Computed values

## GaPd2Ti2Sb (Ama2), under 10 GPa pressure
DFT-HSE06 results
computed lowest direct band-gap energy E_dir: 0.962 eV

## FeNbF6 (Fm-3m), spins alternating (311) planes
vdW-DF2 results
electronic DOS in a window of about ±0.4 eV centered on the Fermi energy: 0.782 states/eV per atom
largest on-site spin moment: 3.518 μ_B

## TlOsCl6 (R-3m)
DFT-PBEsol results
remark: doubtful
electron effective mass: 1.45 m_0

## PtNi8 (I4/mmm), no spin
N12 results
mean atomic volume: 10.9 A^3/atom

## Ga2Co4TaMg (P4/mmm), +2.25% [110] uniaxial strain, lateral dimensions fixed
OFR2 results
magnetic moment per atom: 0.17 Bohr magnetons per atom

## NiPdSi2 (P4mm)
DFT-PBEsol results
mean atomic volume: 12.7 A^3/atom

## Ta7Pd6 (R-3m)
DFT-HSE06 results
electronic DOS in a window of about ±0.4 eV centered on the Fermi energy: 0.662 states/eV per atom

## magnesium germanium phosphide (I-42d)
DFT-PBEsol results
strong optical absorption onset E_onset at 10 μm⁻¹: 2.133 eV
R(589 nm): 40.44 %
refractive index n (λ = 589 nm): 4.463
optical extinction coefficient at a wavelength of 589 nm: 0.360
refractive index n (λ = 193 nm): 1.521
optical extinction coefficient at a wavelength of 193 nm: 2.555

## Sn5GeSe6 (C2/m)
MACE-MPA-0 (machine-learned potential) results
lowest zone-center optical phonon frequency (negative if imaginary): -52.05 cm-1

## AlPd2Pt (P4/mmm)
DFT-PBEsol results
formation energy per atom: -0.66 eV per atom

## PtCoFe2 (I4/mmm)
PET-OMat-S (machine-learned potential) results
mean atomic volume: 12.7 A^3/atom

## zinc metastannate (I4/mcm)
DFT-HSE06 results
computed VBM–CBM gap: 2.17 eV
observed: ZnSnO3 (phase not stated): band gap 3.5 eV (1e+20 carriers per cm³)

## SnSc4Te4 (C2/m)
PET-OMAD-S (machine-learned potential) results
remark: without LO-TO splitting
highest Γ-point phonon frequency: 237 cm-1

## PdPt2Ni2Ru (P4/mmm), +2% biaxial strain in (001), no Poisson relaxation
WC results
magnetic moment per atom: 0.24 Bohr magnetons per atom

## MoV2S8 (Cmm2), under 1 GPa pressure
r²SCAN+D3(BJ) results
mean atomic volume: 24.7 A^3/atom

## Na4AgI5 (R-3m)
SevenNet-0 (machine-learned potential) results
remark: without LO-TO splitting
highest Γ-point phonon frequency: 155 cm-1

## BiGaMg2O6 (R3)
DFT-r2SCAN results
K_0: 165 GPa

## AlPd6Mg (P4/mmm)
PET-OMAD-S (machine-learned potential) results
formation energy per atom: -0.55 eV per atom

## Cd2Au2ScY (P4/mmm), (110) biaxial strain, ε = -1.5%
SevenNet-0 (machine-learned potential) results
mean atomic volume: 21.3 A^3/atom

## silicon carbide (P3m1), -1% uniaxial deformation along [1-100]
DFT (LDA) results
mean atomic volume: 10.1 A^3/atom
observed: unstrained SiC (27-layer polytype, R3m): volume 10.34 Å³/atom (diffraction)

## Cu3Mn (Pm-3m)
SevenNet-l3i5 (machine-learned potential) results
remark: not the ground state
formation energy per atom: 0.10 eV per atom

## NiGeO2 (P4/nmm)
r²SCAN+rVV10 results
mean atomic volume: 12.3 A^3/atom

## LuGeTeO6 (P312)
WC results
computed VBM–CBM gap: 0.00 eV

## Ga2Y2Sc3N7 (R3m), (0001) biaxial strain, ε = +2.4%
SevenNet-l3i5 (machine-learned potential) results
mean atomic volume: 12.4 A^3/atom

## C2H6Mg (P21/c)
r²SCAN+D3(BJ) results
mass per unit volume: 1.212 g/cm³
average nearest-neighbor distance: 1.211 Å
unit-cell parameter a: 3.826 Å
b: 6.241 Å
cell length c: 7.250 Å
lattice angle β of the conventional cell: 120.6 °

## Al3Zr5 (I4/mcm), -2.25% uniaxial deformation along [001]
DFT-PBEsol results
E(ε) − E(0): 5.256 meV/atom
σ_uniaxial (tensile > 0): -3.627 GPa

## CsPdO6I (P312)
DFT-PBEsol results
elastic tensor component C33: 58.65 GPa
elastic tensor component C44: 12.24 GPa
polycrystalline Poisson's ratio ν (Hill average): 0.312
speed of sound (longitudinal, polycrystalline): 4.161 km/s
S-wave velocity of the polycrystalline material: 2.177 km/s
Θ_D (elastic): 280.0 K

## AuAg3La4 (P4/mmm), under 1 GPa pressure
DFT-r2SCAN results
electronic DOS in a window of about ±0.2 eV centered on the Fermi energy: 0.890 states/eV per atom

## TiNb15 (Pm-3m)
HISS results
K_0: 182 GPa

## InCdSbTe (R3m)
DFT (LDA) results
elastic tensor component C44: 16.58 GPa
polycrystalline Poisson's ratio ν (Hill average): 0.331
speed of sound (longitudinal, polycrystalline): 3.535 km/s
S-wave velocity of the polycrystalline material: 1.778 km/s
Θ_D (elastic): 184.6 K

## GeMnSe4 (C2/m)
r²SCAN+rVV10 results
K_0: 36 GPa

## ScAgGe2 (P4/nmm)
DFT-PBEsol results
lowest zone-center optical phonon frequency (negative if imaginary): 66.92 cm-1